* rock-salt SrSe (Fm-3m), +0.75% uniaxial strain along [001]: GW (G0W0@PBEsol) calculated Eg (direct) 4.064 eV [measured: unstrained SrSe (NaCl type, Fm-3m): smallest direct gap = 4.47 eV (single crystal, 2 K, direct gap at X point)]
* zincblende HgTe, at 8 GPa: HSE06 calculated Eg (direct) 0.458 eV [measured: HgTe (zincblende, F-43m) at ambient pressure: band gap = 0.0 eV (298 K, zero-gap, direct)]
* CaF2 (Fm-3m), at 8 GPa: PBE calculated Eg (direct) 7.873 eV [measured: CaF2 (fluorite, Fm-3m) at ambient pressure: smallest direct gap = 11.7 eV (single crystal, Γ15-Γ1 interband transition, above exciton peak, reflection spectra)]
* LiInSi (F-43m): HSE06 calculated Eg (direct) 1.346 eV
* cubic ZnSe, +2% biaxial strain in the (001) plane: AM05 calculated Eg (direct) 1.211 eV [measured: unstrained ZnSe (F-43m): band gap = 2.82 eV]
* AlPO₄ (I-4): r2SCAN+D4 calculated Eg (direct) 6.619 eV
* half-Heusler LuNiSb (F-43m): mBJ calculated Eg (direct) 1.155 eV
* LiScS2 (R-3m), +2.25% uniaxial strain along [1-100], other dimensions held: PBE0 calculated Eg (direct) 4.265 eV
* Al₃NP₂ (Imm2): HSE06@PBE calculated Eg (direct) 1.069 eV
* elpasolite K₂NaScF₆: LDA calculated Eg (direct) 6.640 eV
* zinc-blende BP (F-43m), -1.5% uniaxial strain along [110]: HSE06 calculated Eg (direct) 4.121 eV [measured: BP (F-43m): smallest direct gap = 4.25 eV (film, photo- and electroreflectance)]
* ilmenite CdTiO3 (R-3): mBJ calculated Eg (direct) 4.274 eV [measured: CdTiO3 (R-3): band gap = 3.98 eV (film, 125.07 nm, UV-Vis transmission)]